Ba2InSbSe5 (space group Cmc21), on the r2SCAN+rVV10 structure by G0W0 and the Wannier-Mott model, for the lowest exciton, which may be dark or indirect (remark: estimated for the indirect exciton, with the direct one at 2.23 eV, and with the binding by the Wannier–Mott model) → computed optical gap 1.71 eV; vs lab value: optical gap 1.92 eV (at an unstated temperature)